{"compound": "Ni2Pd3PtSi3", "space_group": "Amm2", "system": "+1% strain applied along the [100] axis", "method": "DFT (PBEsol)", "V/N [A^3/atom]": 13.0}
{"compound": "W2NbCN2", "space_group": "P3m1", "system": "under an applied pressure of 2 GPa", "method": "DFT (r2SCAN)", "density of states N(E) averaged over approximately EF ± 0.4 eV [states/eV per atom]": 0.496}
{"compound": "AlGa2N3", "space_group": "P3m1", "system": "under an applied pressure of 9 GPa", "method": "PET-OMat-S (machine-learned potential)", "V/N [A^3/atom]": 10.9}
{"compound": "ordered In0.25Al0.75N", "space_group": "P3m1", "system": "(0001) in-plane biaxial strain of -1.5%", "method": "DFT (PBEsol)", "calculated band-gap energy [eV]": 1.26}
{"compound": "CoCuAl2", "space_group": "P4/mmm", "system": "on the lattice of RhCuAl2", "method": "DFT (PBE)", "net magnetization [μB per atom]": 0.14}
{"compound": "ReO3-type WO3", "system": "(001)-plane biaxial strain: +2.4%, cell clamped out of plane", "method": "DFT (PBEsol)", "strain energy Es [meV/atom]": 30.72, "mean in-plane stress σ∥ (positive = tensile) [GPa]": 14.34}
{"compound": "ordered Ba0.2Sr0.8MnO3", "space_group": "R-3m", "method": "PBE+U", "V/N [A^3/atom]": 11.9}
{"compound": "ordered AlSe0.625S0.375", "space_group": "Pm", "system": "(001) in-plane biaxial strain of +0.8%", "method": "PBE+D3(BJ)", "calculated band-gap energy [eV]": 1.14}
{"compound": "TiCrP", "space_group": "P-62m", "method": "PET-MAD-S 1.6 (machine-learned potential)", "V/N [A^3/atom]": 12.7, "lab value": "volume 12.96 Å³/atom (diffraction)"}
{"compound": "GeBi4Te7", "space_group": "P-3m1", "method": "r2SCAN+rVV10", "calculated lowest direct bandgap [eV]": 0.782, "lab value": "band gap 0.22 eV (0 K, intrinsic conductivity against temperature)"}
{"compound": "AlB2-type VB2", "space_group": "P6/mmm", "system": "at 16 GPa", "method": "DFT (PBEsol)", "density of states N(E) averaged over approximately EF ± 0.2 eV [states/eV per atom]": 0.364, "average band velocity magnitude at EF [10⁵ m/s]": 5.381}
{"compound": "ordered In0.75Ga0.25As", "space_group": "R3m", "system": "(0001) in-plane biaxial strain of +1.6%", "method": "DFT (r2SCAN)", "cell length a [Å]": 4.312, "lattice parameter c [Å]": 41.29, "mass density [g/cm³]": 5.348, "average nearest-neighbour interatomic distance [Å]": 2.589, "shortest bond length from Ga to its first coordination sphere [Å]": 2.457, "distance from Ga to its farthest first-shell neighbor [Å]": 2.590}